Calculated properties

AlNiY (space group P-62m) was studied in hybrid DFT (HSE06), where its unit-cell edge length a equals 6.982 Å and its length of lattice vector c equals 3.861 Å. Experiment gives it a = 7.045, c = 3.845 Å (hexagonal ZrNiAl type, 300 K, powder XRD). tellurobismuthite (Bi2Te3) was studied in DFT (PBE) (remark: the highest of several in any direction), where its LO phonon frequency at Γ equals 135 cm⁻¹. Within DFT (LDA), Al20Ti2La (space group Fd-3m) is found to have a magnetization M of 0.00 μ_B/atom. KTP-type RbTiO5P was studied in r²SCAN+rVV10, where its mean atomic volume equals 13.8 A^3/atom. Measurements on it find a volume of 13.91 Å³/atom (293 K, diffraction). Tl2TeI6 (space group P21/c) (on the r2SCAN+rVV10 structure) was studied in B3LYP (remark: it relaxed far from the starting structure), where its computed smallest valence-to-conduction band separation at the same k-point equals 2.56 eV. In the lab, it shows an optical gap of 1.47 eV (optical). Within hybrid DFT (HSE06), chalcopyrite AlAgTe2 is found to have a unit-cell edge length a of 6.376 Å and a length of lattice vector c of 12.106 Å. When AlAgTe2 (I-42d) is measured, a = 6.309, c = 11.85 Å (chalcopyrite, 298 K). Within HSE06, corrected for spin-orbit coupling, CsGeI3 (space group R3m) is found to have a heat of formation of -0.89 eV/atom. Within AM05, ZnTmCsTe3 (space group Cmcm) is found to have a mean atomic volume of 35.5 A^3/atom. When ZnTmCsTe3 (Cmcm) is measured, the volume is 34.86 Å³/atom (153 K, diffraction). zinc-blende BN was studied in revPBE (remark: of the electrons alone, at long wavelengths), where its refractive index (RI) equals 2.15 and its n_max − n_min equals 0.000. When BN (F-43m) is measured, the refractive index is 2.1 (zincblende). When BN (hexagonal layered (hBN), P63/mmc) is measured, the size of the birefringence is 0.9 (single crystal, at 250 nm, optically negative, imaging spectroscopic ellipsometry). Within rVV10, L12 Rh3Ta (space group Pm-3m) is found to have a unit-cell edge length a of 3.924 Å. In experiments on it, a = 3.86 Å. Sn3Hf5 (space group P63/mcm) was studied in MACE-MPA-0 (a learned potential that was trained on PBE), at its own relaxed structure and not DFT's, where its heat of formation equals -0.39 eV/atom. tetragonal AuCsBr3 perovskite was studied in hybrid DFT (HSE06), where its mean atomic volume equals 36.9 A^3/atom. Within vdW-DF-cx, under hydrostatic pressure, FeOCl (space group Pmmn) is found to have an incompressibility of 17 GPa. In the lab, it shows a bulk modulus of 45 GPa (FeOCl type, 6 K, XRD equation of state). Within HSEsol, tetragonal PbTiO3 (space group P4mm) is found to have a mean atomic volume of 12.7 A^3/atom. When it is measured, the volume is 12.68 Å³/atom (298 K, diffraction). Within r²SCAN+D4, LiCa3OsO6 (space group R-3c) is found to have a unit-cell edge length a of 9.230 Å and a length of lattice vector c of 10.720 Å. When it is measured, a = 9.274, c = 10.78 Å (290 K, diffraction). Within LAK, c-ZrO2 (remark: without LO-TO splitting) is found to have a top zone-centre optical mode of 564 cm⁻¹. Measurements on ZrO2 (monoclinic, P21/c) find a highest zone-centre phonon of 757 cm⁻¹ (highest Raman-active mode, Raman spectroscopy).